Computed values

Within r²SCAN, CuPt-ordered InP0.5As0.5 (R3m) is found to have a cell length a of 4.246 Å, a c-axis lattice parameter of 20.82 Å, a ρ of 5.142 g/cm³, an average nearest-neighbor distance ⟨d_NN⟩ of 2.581 Å, a distance from arsenic to the closest atom in its first coordination shell of 2.620 Å and a longest As–X distance (X = first-shell neighbor) of 2.641 Å. Within PBE+D2, WC-type MoN (P-6m2) is found to have a DOS within ~0.2 eV of E_F of 0.561 states/eV per atom and an avg. Fermi velocity v_F of 6.138 10⁵ m/s. ordered Mg0.6Zn0.4O (R-3m) was studied in GGA-PBEsol, where its cell length a equals 2.997 Å, its c-axis lattice parameter equals 36.63 Å, its ρ equals 4.960 g/cm³, its average nearest-neighbor distance ⟨d_NN⟩ equals 2.111 Å, its distance from oxygen to the closest atom in its first coordination shell equals 2.098 Å and its longest O–X distance (X = first-shell neighbor) equals 2.135 Å. Within SCAN, WReS2Se2 (P-6m2) (at 4 GPa) is found to have a spin polarisation in the vicinity of the Fermi level of 41.26 % and a maximum atom-resolved spin moment of 0.552 μB. mercuric sulfate (Pmn21) was studied in GGA-PBEsol, where its heat of formation equals -1.10 eV/atom. In the lab, it shows a formation enthalpy of -707.5 kJ/mol (298 K). AuCuSnBi (P2/m) (+0.8% uniaxial strain along [010]) was studied in MACE-MPA-0 (machine-learned potential), where its energy difference ΔE with respect to the unstrained lattice equals 0.195 meV/atom and its uniaxial normal stress (compression negative) equals 0.343 GPa. NiIn2F4 (I4/mmm) was studied in HSE (remark: not the ground state), where its maximum atom-resolved spin moment equals 1.757 μB. Within GGA-PBE, Ti3AlN (Pm-3m) (+3% uniaxial strain along [110], other dimensions held) is found to have an average nearest-neighbor distance ⟨d_NN⟩ of 2.247 Å, a distance from aluminum to the closest atom in its first coordination shell of 2.919 Å and a longest Al–X distance (X = first-shell neighbor) of 3.006 Å. Within SCAN, Ge2C3 (R3m) is found to have a DOS within ~0.2 eV of E_F of 0.123 states/eV per atom. RbTl5Cl5Br (Pmmm) ((001) biaxial strain, ε = -2.4%) was studied in B3LYP, where its calculated energy band gap equals 3.69 eV. Within r²SCAN, In5Zn (R32) ((0001) biaxial strain, ε = +0.5%) is found to have a DOS within ~0.2 eV of E_F of 0.438 states/eV per atom and a mean in-plane normal stress in the tension-positive convention of 0.338 GPa. Within GGA-PBEsol, ZnCoO2 (Cm) ((001) biaxial strain, ε = -2%) is found to have a cell length a of 11.63 Å, a cell parameter along the b axis of 3.143 Å, a c-axis lattice parameter of 7.744 Å, a ρ of 5.683 g/cm³, an average nearest-neighbor distance ⟨d_NN⟩ of 1.943 Å and a distance from oxygen to the closest atom in its first coordination shell of 1.928 Å. TiZr2GeO8 (Cm) ((100) biaxial strain, ε = +3%) was studied in LDA, where its average electron effective mass equals 1.28 m_e. monoclinic barium bismuthate (C2/m) (shear strain of +1.12% between the [100] and [010] directions) was studied in GGA-PBE, where its DOS within ~0.2 eV of E_F equals 0.039 states/eV per atom, its energy difference ΔE with respect to the unstrained lattice equals 0.250 meV/atom and its σ_shear equals 0.413 GPa. Mg2SSe (R-3m) was studied in GGA-PBEsol, where its ρ equals 3.533 g/cm³, its average nearest-neighbor distance ⟨d_NN⟩ equals 2.640 Å, its cell length a equals 3.757 Å, its c-axis lattice parameter equals 18.41 Å and its mean bond length between the Mg site and its 6 nearest neighbours equals 2.657 Å. Within GGA-PBE, WPtSe2Te2 (P3m1) (remark: doubtful: it includes the strain energy of another functional's geometry) is found to have a heat of formation of -0.15 eV/atom. ordered CsSnCl1.5Br1.5 (Pmm2) ((001) biaxial strain, ε = +2.4%) was studied in HSE, where its calculated smallest valence-to-conduction band gap at the same k-point equals 1.584 eV. Measurements on unstrained CsSnCl1.5Br1.5 (alloy, Pm-3m) find a band gap of 2.26 eV (diffuse reflectance). Pt2PdTe3 (Cmc21) was studied in GGA-PBE, where its longest Pd–X distance (X = first-shell neighbor) equals 2.901 Å. Within MACE-MPA-0 (machine-learned potential), TiZn2GeO6 (R3) is found to have a lowest zone-center optical phonon frequency (negative if imaginary) of 120.3 cm^-1. A 2D form of Ni2PClBr2 (uniaxial strain ε_yy = +1.5%, y in-plane and ⊥ shortest lattice vector) was studied in RPBE, where its DOS within ~0.2 eV of E_F equals 0.415 states/eV per atom, its spin polarisation in the vicinity of the Fermi level equals 8.90 %, its maximum atom-resolved spin moment equals 0.867 μB and its 2D uniaxial stress σ (positive in tension) equals 0.622 N/m. Within LDA, SnCa3Br8 (P3m1) is found to have a calculated smallest valence-to-conduction band gap at the same k-point of 2.366 eV. ordered Ti0.5Zr0.5O2 (Pmmn) was studied in GGA-PBEsol, where its calculated energy band gap equals 2.28 eV. In experiments on Ti0.5Zr0.5O2 (alloy, Pbcn), the band gap is 3.65 eV (diffuse reflectance at room temperature). Within MACE-MPA-0 (machine-learned potential), Cu2AgTaTi (I4mm) is found to have a Hill shear modulus of 38.80 GPa, a polycrystalline Young's modulus (Hill) of 105.1 GPa, a c11 of 159.3 GPa, a c12 of 96.90 GPa, a c13 of 106.0 GPa and a c33 of 145.2 GPa. Within GGA-PBEsol, MnCdS2 (R3m) (remark: not the ground state) is found to have an average electron effective mass of 0.08 m_e. ordered AlTe0.5Se0.375S0.125 (P3m1) ((0001) biaxial strain, ε = -1.2%) was studied in r²SCAN+D3(BJ), where its cell length a equals 3.843 Å, its c-axis lattice parameter equals 33.80 Å, its ρ equals 3.822 g/cm³, its average nearest-neighbor distance ⟨d_NN⟩ equals 2.519 Å, its distance from tellurium to the closest atom in its first coordination shell equals 2.610 Å and its longest Te–X distance (X = first-shell neighbor) equals 2.611 Å. Within GFN1-xTB (tight binding), ordered Si0.5Ge0.25Sn0.25 (Pm) ((010) biaxial strain, ε = +1.5%) is found to have a lowest zone-center optical phonon frequency (negative if imaginary) of 36.29 cm^-1. Within r²SCAN, HAlO2 (Pa-3) (+2.4% uniaxial strain along [001]) is found to have a hole effective mass m_h* harmonically averaged over directions of 1.128 m_e, an energy difference ΔE with respect to the unstrained lattice of 4.814 meV/atom and a uniaxial normal stress (compression negative) of 9.283 GPa. In4AlP5 (R3m) (+1% uniaxial strain along [0001]) was studied in GGA-PBEsol, where its cell length a equals 4.089 Å, its c-axis lattice parameter equals 50.73 Å, its ρ equals 4.348 g/cm³, its average nearest-neighbor distance ⟨d_NN⟩ equals 2.490 Å, its distance from phosphorus to the closest atom in its first coordination shell equals 2.370 Å and its longest P–X distance (X = first-shell neighbor) equals 2.570 Å. Zn2GaAl3O8 (Cm) (-3% uniaxial strain along [001]) was studied in GGA-PBE, where its longest Ga–X distance (X = first-shell neighbor) equals 2.086 Å and its mean ε_trans equals 1.106 %. YbSi (Cmcm) (+0.8% [100] uniaxial strain) was studied in GGA-PBEsol, where its lowest zone-center optical phonon frequency (negative if imaginary) equals 82.91 cm^-1. Within r²SCAN, Hg2GeSe4 (Aem2) is found to have a DOS within ~0.4 eV of E_F of 0.072 states/eV per atom. Within r²SCAN, Nb3AsP2 (C2) ((100) biaxial strain, ε = +0.8%) is found to have an energy difference ΔE with respect to the unstrained lattice of 2.265 meV/atom and a mean in-plane normal stress in the tension-positive convention of 2.684 GPa.